First-principles data

[DFT-r2SCAN] TiNb2Al9 in #69: mean atomic volume = 15.7 Å³ per atom
[DFT-r2SCAN] FeO in Cmcm: mean atomic volume = 11.2 Å³ per atom [lab value: FeO (R-3m): volume 10.05 Å³/atom (10 K, diffraction)]
[DFT-r2SCAN] Sr3Ga2SnSi in #44: ρ_calc = 4.499 g/cc, ⟨dNN⟩ = 2.880 Å, a-axis lattice constant = 4.315 Å, lattice parameter b = 4.861 Å, c = 19.33 Å, ⟨d⟩ from the Si site to its 2 NNs = 2.547 Å
[DFT-r2SCAN] GaAl2P2Sb in #119, -1.2% [001] uniaxial strain: strain energy Es = 0.891 meV atom⁻¹, uniaxial stress σ (positive in tension) = -0.994 GPa
[DFT-HSE06] Rb2KInI2Br2 in P2/m: average distance d_avg from Br to the 6 nearest atoms = 3.540 Å, average distance d_avg from I to the 6 nearest atoms = 3.540 Å
[SevenNet-0 (machine-learned potential)] CdNiC2O6 in R-3, +2% biaxial strain in the (0001) plane: strain energy Es = 5.102 meV atom⁻¹, average in-plane stress (tensile positive) = 3.898 GPa
[DFT (LDA)] Sr2ScRuO6 in #225 (remark: not the ground state; doubtful): formation energy = -2.89 eV atom⁻¹
[PET-OMat-S (machine-learned potential)] MgMoO4 in #15: lowest zone-center optical phonon frequency (negative if imaginary) = -132.4 cm-1
[LC-ωPBE] Ba3La4Se9 in #146: calculated direct band gap = 7.685 eV
[r2SCAN+SOC] In6Al2P5As3 in #8: CBM effective mass = 0.09 mₑ
[DFT (LDA)] VNi6Bi in #123, (001) biaxial strain, ε = -2%: mean atomic volume = 11.6 Å³ per atom
[r2SCAN+rVV10] RuRh2Pt in #119, uniaxial [001] strain of +1.5%, laterally clamped: DOS within ~0.2 eV of EF = 1.179 states/eV per atom, mean Fermi speed = 4.581 10⁵ m/s, strain energy Es = 4.303 meV atom⁻¹, uniaxial stress σ (positive in tension) = 6.746 GPa
[vdW-DF-cx] GeSn2 in #156, uniaxial [0001] strain of +4.5%, laterally clamped: DOS within ~0.4 eV of EF = 0.176 states/eV per atom
[SevenNet-0 (machine-learned potential)] Nb2IrPd in P4/mmm: elastic stiffness c44 = 71.93 GPa, VRH Poisson's ratio = 0.397, longitudinal wave speed cL in a polycrystal = 4.681 km s⁻¹, transverse acoustic velocity vT in polycrystalline form = 1.938 km s⁻¹, Debye temperature (elastic) = 257.1 K
[DFT-r2SCAN] LuAlTa2O8 in Imm2: lowest zone-center optical phonon frequency (negative if imaginary) = 56.03 cm-1, κl,avg (300 K) = 4.531 W/m·K, isotropic average of the lattice thermal conductivity tensor at 300 K in the absence of isotopic disorder = 4.532 W/m·K
[DFT-PBEsol] Cu2AlBS4 in I-4, +0.8% biaxial strain in the (001) plane: lowest zone-center optical phonon frequency (negative if imaginary) = 88.07 cm-1